Computed values

Task: estimate the PET-OMat-S (machine-learned potential) result for RuPtGa2 (P4/mmm) (remark: without LO-TO splitting).
Answer: maximum zone-center phonon frequency (no LO-TO splitting) 234 cm-1

Q: What does MACE-MPA-0 (machine-learned potential) give for tetragonal HfMgO$_{3}$ (I4/mcm)?
A: The min. optical phonon freq. at Γ (imag. as negative) is -282.2 cm-1.

Q: What does PBEsol give for tetragonal AlZn$_{2}$CuS$_{4}$ (I$\bar{4}$2m)?
A: The hole conductivity effective mass (directional harmonic mean) is 0.554 m_0.

Task: estimate the SevenNet-l3i5 (machine-learned potential) result for Y2V2AlSb (Amm2) (remark: not the ground state).
Answer: mean atomic volume 22.0 A^3/atom

Q: What does PBE+D3(BJ) give for monoclinic MoWSe$_{4}$ (P2$_{1}$/m)?
A: The mean atomic volume is 20.3 A^3/atom.

Task: estimate the LDA result for In2PAs (P3m1) (-1% uniaxial strain along [0001]).
Answer: mean atomic volume 26.1 A^3/atom

Task: estimate the PBE result for tetragonal Fe$_{2}$SrAs$_{2}$ (I4/mmm) (remark: doubtful).
Answer: mean atomic volume 18.3 A^3/atom
Measurements on Fe2SrAs2 (I4/mmm) find a volume of 19.04 Å³/atom (diffraction).

Q: What does revPBE give for tetragonal Li$_{2}$AuAsTe$_{4}$ (P$\bar{4}$2m) (ε$_{biax}$ = -2.4% in the (110) plane)?
A: The density of states N(E) averaged over approximately E$_{F}$ ± 0.2 eV is 0.412 states/eV per atom.

Q: What does PBE give for TiOHCl (Pmm2)?
A: The formation energy from the elements is -1.27 eV atom⁻¹.

Task: estimate the PBEsol result for MnRu2Co (P3m1) (remark: doubtful).
Answer: largest atomic spin magnetic moment 0.550 Bohr magnetons

Task: estimate the PBE result for orthorhombic NiCoB$_{2}$ (Pmn2$_{1}$) (-1% strain applied along the [100] axis).
Answer: distance from Co to its farthest first-shell neighbor 2.137 Å and strain averaged over the two transverse directions 0.335 %

Q: What does GW (G0W0@PBE) give for trigonal AlBaGeH (P3m1) (-1.5% strain applied along the [0001] axis)?
A: The calculated band gap is 0.95 eV.